As measured, unstrained PtV (P4/mmm) has a volume of 14.08 Å³/atom (diffraction). We ran optB88-vdW on L10 PtV (ε_[001] = -1%, uniaxial) and found that its volume is 14.3 Å³/atom. We ran PET-OMat-S (machine-learned potential) on Sc₂SiTe [R3̄m] ((101̄0) in-plane biaxial strain of +1%) and found that its volume is 23.4 Å³/atom. In experiments on PbCl2 (C23, Pnma), the formation enthalpy is -359.4 kJ/mol, or -1.242 eV/atom (298.15 K). We ran DFT (PBEsol) on lead chloride [Fm3̄m] and found that its energy of formation is -1.18 eV/atom. When unstrained Ta2C (P-3m1) is measured, the band gap is 0 eV (a metal, no gap). We ran HSE06 hybrid DFT on alpha-Ta2C [P-3m1] (+3.6% shear strain between [11-20] and [1-100]) and found that its calculated band gap is 0.00 eV. We ran r2SCAN meta-GGA on Cl₆CsFrTi [F4̄3m] (remark: doubtful: two programs disagree under PBEsol) and found that its volume is 31.5 Å³/atom. When AuSc₂Si₂Zn [P6̄m2] (same cell size and shape as La₂AuZnSi₂) is calculated with DFT (PBEsol), the calculated band gap is 0.00 eV. We ran DFT (PBEsol) on AuCsMgSe₂ [Cmme] (remark: doubtful) and found that its hole mass (harmonic mean over directions) is 0.464 m_e. When Bi₂HfO₆Sr [R3] (pressure: 6 GPa) is calculated with SevenNet-l3i5 (machine-learned potential) (remark: without LO-TO splitting), the top optical phonon is 631 cm-1.